Computed values

crystal & symmetry & experimental value & method & formation energy from the elements [eV per atom] \\
\hline
L21 Fe$_2$NbAl & - & - & PBE & -0.39 \\
Be$_2$Fe(PO$_4$)$_2$ & C2 & - & r2SCAN+U & -2.58 \\
LaIn$_2$Sn$_2$ & P4/m & - & PBE & -0.34 \\
Pb$_3$TeO$_4$I$_2$ & Amm2 & - & r2SCAN & -1.14 \\
Fe$_2$Co$_4$SiAs & P4/mmm & - & r2SCAN & -0.22 \\
FrSb$_3$F$_{10}$ & C2/m & - & r2SCAN & -2.53 \\
ZrBeSi$_2$ & P4/nmm & - & PBE & -0.49 \\
Li$_5$SCl$_3$ & P3m1 & - & r2SCAN+rVV10 & -1.88 \\
Na$_4$HgP$_2$ & R$\bar{3}$m & - & HSE06 & -0.42 \\
CsClF$_2$ & I4/mcm & - & r2SCAN & -1.82 \\
LaPd$_3$Pt$_2$ & P6$_2$22 & - & r2SCAN & -0.72 \\
LiNiO$_2$ & I4$_1$/amd & LiNiO2 (R-3m): formation enthalpy -593.2 kJ/mol (powder, 298 K, high-temperature oxide melt drop solution calorimetry) & r2SCAN+U & -1.49 \\
MnZr(BO3)2 & R-3 & - & PBE & -2.49 \\
Co$_2$AsO$_6$ & C2/m & - & r2SCAN & -1.19 \\
Cs4Li2In2Pb7 & C2 & - & r2SCAN & -0.33 \\
NaZrSe$_2$ & R$\bar{3}$m & - & r2SCAN+rVV10 & -1.54 \\
LaYS$_3$ & Cmcm & - & r2SCAN+rVV10 & -2.50 \\
NaSrRu$_8$O$_{16}$ & P4/m & - & r2SCAN & -1.32 \\
Fe11Si5 & Pm-3m & - & r2SCAN & -0.17 \\
Na5Fe3O8 & C2/m & - & r2SCAN & -1.65 \\
Fe$_2$NiMgTe$_4$ & I$\bar{4}$2m & - & r2SCAN & -0.21 \\
BOF & I4$_1$ & B3O3F3 (phase not stated): formation enthalpy -2454 kJ/mol (298.15 K, solution calorimetry) & r2SCAN0 & -2.75 \\
Ca2Pd2Ag & Immm & - & r2SCAN & -0.61 \\
MgNi$_3$O$_6$ & R3 & - & r2SCAN+U & -1.31 \\